{"compound": "HfTiPt2Se8", "space_group": "P2/m", "system": "neutral Pt vacancy (site 1 of 2), 24-atom cell, from the pure elements", "method": "r2SCAN+D3(BJ)", "formation energy [eV]": 3.76}
{"compound": "wurtzite-stannite Cu2ZnGeS4", "space_group": "Pmn21", "system": "B substituting for Ge, 1 in 4", "method": "DFT-r2SCAN", "substitution energy E_sub [eV]": 0.29}
{"compound": "Ag₈Ga", "space_group": "No. 139", "system": "neutral Ga antisite on the Ag site (Ga_Ag) (next to 10 Ag and 2 Ga), 27-atom cell", "method": "DFT-r2SCAN", "mean outward displacement of first-shell atoms from the defect site [Å]": -0.007, "maximum atomic displacement in the host lattice [Å]": 0.048}
{"compound": "ordered Sr₀.₅Ca₀.₅AuGa", "space_group": "No. 12", "method": "BLYP", "computed energy gap [eV]": 0.00}
{"compound": "Ni₁₂AlSi₃", "space_group": "No. 123", "method": "SevenNet-l3i5 (machine-learned potential)", "compression modulus [GPa]": 205}
{"compound": "BaCaAu2", "space_group": "P4/mmm", "system": "(110) surface, 5.3 Å film", "method": "DFT-HSE06", "computed energy gap [eV]": 0.00}
{"compound": "Sc₃RhAu₂(101) surface", "space_group": "No. 123", "system": "9.4 Å film", "method": "HSE12s+SOC", "electron work function [eV]": 3.53}
{"compound": "YGa₄(100) surface", "space_group": "No. 74", "system": "8.8 Å film", "method": "rMS-RPBEl", "remark": "doubtful: it includes the strain energy of another functional's geometry", "surface energy per unit area [J/m²]": 0.88}
{"compound": "Ca₂Pd₆Sb", "space_group": "No. 12", "method": "DFT-HSE06", "remark": "doubtful: it includes the strain energy of another functional's geometry", "formation enthalpy [eV/atom]": -0.75}
{"compound": "LiCdHgGaTe₄", "space_group": "No. 82", "method": "DFT-PBEsol", "shear sound speed (polycrystalline) [km/s]": 1.507, "elastic-constant Debye temperature TD [K]": 158.8}
{"compound": "SrAuBi₂", "system": "thin (100)-oriented layer, about 7 Å thick (on the ordered crystal's own axes), with Eu for the outermost Sr", "method": "DFT-PBEsol", "spin polarisation near the Fermi level [%]": 16.49, "largest local magnetic moment (spin contribution) [Bohr magnetons]": 6.817}
{"compound": "Nb3N", "space_group": "Pnma", "system": "(001) surface, 8.1 Å film", "method": "DFT-HSE06", "computed energy gap [eV]": 0.00}
{"compound": "Na₂TlBiI₆", "space_group": "No. 146", "system": "neutral Na monovacancy (V_Na) (site 2 of 2), 30-atom cell", "method": "DFT-HSE06", "computed largest gap near EF [eV]": 2.309, "computed energy gap between occupied and unoccupied states [eV]": 0.000}
{"compound": "Na₂BaMgP₂O₈", "space_group": "No. 147", "system": "N replacing O (N_O) (5-fold site), 1 in 24", "method": "DFT (LDA)", "cell spin magnetic moment [Bohr magnetons]": 1, "largest local magnetic moment (spin contribution) [Bohr magnetons]": 0.494}
{"compound": "Cs₂AgNbS₄(010) surface", "space_group": "No. 70", "system": "17.6 Å film", "method": "DFT-PBEsol", "computed direct gap Eg,dir [eV]": 1.686}
{"compound": "SrMoF₆(110) surface", "space_group": "No. 225", "system": "9.2 Å film", "method": "DFT-r2SCAN", "E_vac − E_VBM [eV]": 4.81}
{"compound": "Sc₄Ru₃In", "space_group": "No. 123", "system": "Mg replacing Sc (Mg_Sc), 1 in 16", "method": "r2SCAN+SOC", "electronic DOS in a window of about ±0.4 eV centered on the Fermi energy [states/eV per atom]": 0.501}
{"compound": "La₂ZnVO₆", "space_group": "No. 148", "method": "N12", "largest local magnetic moment (spin contribution) [Bohr magnetons]": 0.881}
{"compound": "alpha-vanadium(V) oxide", "method": "DFT-HSE06", "computed largest gap near EF [eV]": 3.401, "computed energy gap between occupied and unoccupied states [eV]": 3.401, "measured": "optical gap = 2.38 eV (orthorhombic layered (Pmmn), optical reflectance)"}
{"compound": "L12 TaCo₃", "system": "Mn replacing Co (Mn_Co), 1 in 24", "method": "DFT-PBEsol", "unit-cell edge length a [Å]": 3.594, "average bond length at the dopant site (12 nearest neighbors) [Å]": 2.548, "volumetric strain based on volume per atom [%]": 0.356}
{"compound": "LaHfNbN₃(100) surface", "space_group": "No. 11", "system": "16.7 Å film", "method": "vdW-DF-C09", "remark": "doubtful: it includes the strain energy of another functional's geometry", "surface energy per unit area [J/m²]": 2.61}
{"compound": "MgPd₅Ag₄(101) surface", "space_group": "No. 123", "system": "9.3 Å film", "method": "DFT-HSE06", "remark": "doubtful: it includes the strain energy of another functional's geometry", "surface energy per unit area [J/m²]": 1.28}
{"compound": "WSi₂C₃", "space_group": "No. 156", "system": "B replacing C (B_C) (next to 4 Si), 1 in 12", "method": "DFT-r2SCAN", "unit-cell edge length a [Å]": 3.129, "length of lattice vector c [Å]": 8.081, "average bond length at the dopant site (4 nearest neighbors) [Å]": 1.926, "volumetric strain based on volume per atom [%]": 1.921}
{"compound": "CdAt₂", "space_group": "No. 166", "system": "free-standing 2D crystal, 2 layers", "method": "r2SCAN+rVV10", "mh* (harmonic average over directions) [m_0]": 0.480}